First-principles data

BaGeF4 (Amm2, no. 38) / HSE06+BSE / binding energy of the lowest Q = 0 exciton: 1.710 eV / spectral position of the lowest-energy bright exciton: 4.205 eV / refractive index at 589 nm including excitonic effects: 1.784
Ni2PdS4 (Cmmm), at 12 GPa / GGA-PBEsol / lowest ω_opt(Γ) (< 0 if imaginary): 65.30 1/cm
ZrHf2S2Se4 (P3m1, no. 156), at the lattice parameters of ZrPt2S2Se4 / M06-SX / calculated energy band gap: 0.8 eV
Sc3AlGeO8 (Cm) / GGA-PBEsol / v_t (polycrystal): 3.682 km/s / elastic Debye temperature θ_D: 548.2 K
HfTiN2S (I4mm, no. 107) / DFT-LDA (remark: doubtful) / electron band mass: 0.23 m_e
InGa2Al3Sb6 (P3m1, no. 156), -1% (11-20) biaxial strain / r²SCAN / volume: 30 Å^3/atom
YPd2ZnGa2 (P-3m1, no. 164) / PET-OMat-S (machine-learned potential) / lowest ω_opt(Γ) (< 0 if imaginary): 83.35 1/cm
Na2LiO3 (Cm) / DFT-LDA (remark: doubtful) / m_h* (harmonic average over directions): 8.126 m_e
La2BiO2 (I4/mmm, no. 139), +1.6% (001) biaxial strain / HSE / electronic density of states near the Fermi level (within about 0.2 eV): 0.134 states/eV per atom / energy relative to the unstrained structure: 5.291 meV atom⁻¹ / ⟨σ_∥⟩ (tension positive): 2.177 GPa
Ga3Al2NSb4 (R3m, no. 160) / HSE / calculated energy band gap: 0.0 eV
AgHg2InS4 (I-42m, no. 121), uniaxial [001] strain of +2% / GGA-PBEsol / lowest ω_opt(Γ) (< 0 if imaginary): 30.51 1/cm
AgHgPSe4 (Pc) / GGA-PBEsol / calculated energy band gap: 0.8 eV
CaLaPd2Sb2 (P-3m1) / PET-OMat-S (machine-learned potential) / volume: 25 Å^3/atom
AlGa3NAs3 (Pm, no. 6) / HSE / electronic density of states near the Fermi level (within about 0.2 eV): 0.014 states/eV per atom
Fr2HfF6 (P-3m1) / r²SCAN+D3(BJ)-ATM (remark: without LO-TO splitting) / highest phonon wavenumber at q = 0 (without LO–TO splitting): 582 1/cm
TaCr2N (Cmmm, no. 65) / AM05 / calculated energy band gap: 0.0 eV
LuGeS (P4/nmm, no. 129) / MACE-MPA-0 (machine-learned potential) / formation energy per atom: -1.3 eV/atom
Na3H2F (P-3m1, no. 164) / GGA-PBEsol / formation energy per atom: -1.0 eV/atom
Au4CuSi (P4/mmm, no. 123) / AM05 / electronic density of states near the Fermi level (within about 0.2 eV): 0.363 states/eV per atom
Sr3SbBr3 (Pm-3m, no. 221) / HISS / calculated energy band gap: 2.5 eV
SiS2 (P3221) / DFT-LDA / static dielectric constant: 10
LaYO3 (C2/m, no. 12) / vdW-DF2 (remark: doubtful: the cell and its end members may not have kept one structure) / alloy formation enthalpy from the C2/m parent compounds Y2O3 and La2O3: 24.18 meV atom⁻¹
HfS3 (P21/m, no. 11), uniaxial [010] strain of -3% / DD-PBE0 / calculated E_g^dir: 1.665 eV [measured: HfS3 (monoclinic ZrSe3-type, P21/m): smallest direct gap = 2.3 eV (nanostructure, UV-vis-NIR absorption)]
Tl2Na2TiTe4 (C222, no. 21) / GGA-PBEsol / formation energy per atom: -0.5 eV/atom